Simulation summary

LaFe4Sb12 (Im-3)
functional: LDA
μ_spin(Fe): 0.00 μB

Fe3Al2Si4 (Cmcm)
functional: revPBE
μ_spin(Fe): 0.00 μB

monoclinic Al₁₃Fe₄
functional: PBE
μ_spin(Fe): 0.00 μB

Fe2GeO4 (Fd-3m)
functional: MS2
μ_spin(Fe): 0.00 μB
observed: ordered moment 4.05 μB (for Fe, the largest amplitude of a modulated moment, at 1.8 K, by neutron diffraction, on a powder)

naquite (FeSi)
functional: PBE
μ_spin(Fe): 0.00 μB

szomolnokite (FeSO4·H2O) (C2/c)
functional: PBE+D3
remark: D3 may have made this false
μ_spin(Fe): 3.34 μB

pyrite FeS2 (Pa-3)
functional: revPBE
μ_spin(Fe): 0.00 μB

L21 Fe₂SnV
functional: RPBE
μ_spin(Fe): 1.66 μB
μ_spin(V): 0.00 μB

BFe₂O₁₂P₃ (P6₃/m)
functional: revTPSS
μ_spin(Fe): 3.83 μB

FeAl (Pm-3m)
functional: vdW-DF2
μ_spin(Fe): 0.68 μB
observed: ordered moment 0 μB (for Fe)

ilmenite FeTiO3 (R-3)
functional: PBE+D3
μ_spin(Fe): 3.35 μB
observed: ordered moment 4 μB (for Fe, approximate, neutron diffraction)

double perovskite Cl₆Cs₂FeNa (Fm3̄m)
functional: PBEsol
μ_spin(Fe): 3.82 μB
observed: ordered moment 3.4 μB (for Fe, 1.5 K, neutron powder diffraction)

L12 FeNi₃
functional: LDA
μ_spin(Fe): 2.72 μB
μ_spin(Ni): 0.64 μB
observed: ordered moment 2.97 μB (Cu3Au type (L1_2), for Fe, 298 K, neutron diffraction and magnetization), ordered moment 0.65 μB (for Ni, neutron diffraction)

Fe2Mo3O8 (P63mc)
functional: vdW-DF-cx
μ_spin(Fe): 3.27 μB
μ_spin(Mo): 0.07 μB
observed: ordered moment 4.6 μB (for Fe, 4.2 K, neutron powder diffraction)

iron germanide (Fe₂Ge₃) (P4̄c2)
functional: BEEF-vdW
μ_spin(Fe): 1.01 μB

M-type hexaferrite Fe₁₂O₁₉Pb
functional: r2SCAN+D3
remark: D3 may have made this false
μ_spin(Fe): 3.82 μB
μ_spin(O): 0.42 μB

CuFeSe2 (P-42m)
functional: PBEsol
μ_spin(Fe): 2.50 μB

NaFeO2 (Pna21)
functional: vdW-DF3-opt2
μ_spin(Fe): 3.19 μB
observed: ordered moment 4.2 μB (β, for Fe, 290 K)

intermetallic Fe₂MnGa (Fm3̄m)
functional: OFR2
μ_spin(Fe): 0.26 μB
μ_spin(Mn): 2.19 μB

marcasite-type FeSe2 (Pnnm)
functional: BLYP
μ_spin(Fe): 0.00 μB

cementite (CFe₃) (Pnma)
functional: HSEsol
μ_spin(Fe): 2.81 μB

orthorhombic FeO₃Y (Pnma)
functional: r2SCAN+rVV10
μ_spin(Fe): 3.79 μB

lutetium iron oxide (LuFe₂O₄) (R3̄m)
functional: B3LYP
μ_spin(Fe): 3.65 μB

FePS₃ (C2/m)
functional: revPBE+D3
remark: D3 may have made this false
μ_spin(Fe): 3.29 μB
observed: ordered moment 4.52 μB (monoclinic layered, single crystal, for Fe, 2 K, single-crystal neutron diffraction)

lawrencite (Cl₂Fe) (R3̄m)
functional: rev-vdW-DF2
μ_spin(Fe): 3.46 μB
observed: ordered moment 4.4 μB (hexagonal, for Fe, neutron diffraction)

iron vanadium oxide (FeV₂O₄) (Fd3̄m)
functional: rVV10
μ_spin(Fe): 3.08 μB
μ_spin(V): 1.47 μB
observed: ordered moment 0.85 μB (spinel, for V)

isoferroplatinum (FePt₃)
functional: PBEsol
μ_spin(Fe): 3.24 μB
μ_spin(Pt): 0.00 μB
observed: ordered moment 3.3 μB (Cu3Au type, for Fe, atomically ordered, neutron diffraction)

dysprosium iron oxide (DyFeO₃) (Pnma)
functional: HSEsol
remark: 4f moments left out
μ_spin(Fe): 3.95 μB

hedenbergite (CaFeO₆Si₂)
functional: PBE+U
μ_spin(Fe): 3.46 μB

potassium iron oxide (KFeO₂) (Pbca)
functional: r2SCAN+D4
μ_spin(Fe): 3.49 μB
observed: ordered moment 3.91 μB (for Fe, neutron powder diffraction)

CuAl2-type FeGe₂
functional: LDA
μ_spin(Fe): 1.08 μB
observed: ordered moment 1.2 μB (for Fe)

XA-type CoFe₂Si
functional: PBE
μ_spin(Fe): 2.64 μB
μ_spin(Co): 1.06 μB